AlBAs2 (space group No. 160) | GGA-PBEsol | lattice parameter a: 3.678 Å | lattice constant c: 18.61 Å | mass per unit volume: 4.287 g cm⁻³ | avg. NN distance rNN: 2.180 Å | shortest B–neighbor distance in the first coordination shell: 2.073 Å | longest B–X distance (X = first-shell neighbor): 2.220 Å
face-centered cubic titanium | WC | volume per atom: 16.7 A^3/atom; vs experiment: Ti (P63/mmc): volume = 17.66 Å³/atom (diffraction)
IrRhAl2 (space group No. 123), (1+1) SL | GGA-PBEsol | electronic density of states near the Fermi level (within about 0.4 eV): 0.269 states/eV per atom | GH: 105.7 GPa | aggregate Young's modulus Y (VRH): 274.8 GPa | orientationally averaged unscreened plasma frequency: 4.487 eV | unscreened plasma energy in the basal plane: 4.520 eV | Drude plasma energy ħω_p along the c axis: 4.422 eV
hexagonal close-packed osmium, at 1.5 gigapascals | GGA-PBEsol | C13: 241.2 GPa | C33: 903.9 GPa | C44: 279.3 GPa | Poisson's ratio (Hill): 0.234 | polycrystalline longitudinal sound velocity: 6.008 km/s | vt (polycrystal): 3.542 km/s; vs experiment: Os (P63/mmc) at ambient pressure: C13 = 217.8 GPa (single crystal, 300 K), C33 = 819.9 GPa (single crystal, 300 K), C44 = 259.2 GPa (single crystal, 300 K), longitudinal speed of sound = 5750 m/s (polycrystal, 293 K); Os (hcp, P63/mmc) at ambient pressure: Poisson's ratio = 0.25 (298 K, annealed), transverse speed of sound = 3340 m/s
YScAlN3 (space group No. 156) | GGA-PBEsol | computed bandgap: 0.25 eV
GaAl3Sb4 (space group P-4m2) | DFT-LDA | electron band mass: 0.14 m_0
Ge5C3 (space group No. 215) | GFN1-xTB (tight binding) | volume per atom: 15.3 A^3/atom
TiTaC2 (space group No. 166) | GGA-PBEsol | basal-plane ρλ: 9.506 10⁻¹⁶ Ω m² | ρ × λ parallel to the c axis: 9.130 10⁻¹⁶ Ω m²
VWN2 (space group No. 44) | r²SCAN | volume per atom: 9.4 A^3/atom
NbTa2C3 (space group I4/mmm) | PET-OMat-S (machine-learned potential) | volume per atom: 11.3 A^3/atom
BN (boron nitride) (space group No. 187), biaxially strained by -3% in the (0001) plane | rev-vdW-DF2 | C11: 1069 GPa | C12: 324.3 GPa | C13: 17.25 GPa | C33: 38.45 GPa | C44: -12.77 GPa
Ta2RhAl5 (space group P4/mmm) | GGA-PBEsol | electron-phonon resistivity at 300 K: 69.6 μΩ cm
BeTe (space group F-43m), -0.8% biaxial strain in the (001) plane | GGA-PBEsol | volume per atom: 21.8 A^3/atom
SnN3 (space group No. 166) | GGA-PBEsol | C44: 49.82 GPa | Poisson's ratio (Hill): 0.292 | polycrystalline longitudinal sound velocity: 5.332 km/s | vt (polycrystal): 2.889 km/s | ΘD (elastic): 432.5 K
Sc3YN (space group Pm-3m) | GGA-PBEsol | lowest optical-branch frequency at the BZ center (negative for an imaginary mode): 164.6 cm^-1
cassiterite (stannic oxide), biaxially strained by +0.75% in the (001) plane | GGA-PBEsol | lattice parameter a: 4.806 Å | lattice constant c: 3.197 Å | mass per unit volume: 6.778 g cm⁻³ | avg. NN distance rNN: 2.071 Å | shortest O–neighbor distance in the first coordination shell: 2.071 Å | longest O–X distance (X = first-shell neighbor): 2.082 Å; vs experiment: unstrained SnO2 (cassiterite, P42/mnm): density = 6.99 g/cm³ (gem-quality mineral); unstrained SnO2 (tetragonal, P42/mnm): a = 4.737, c = 3.186 Å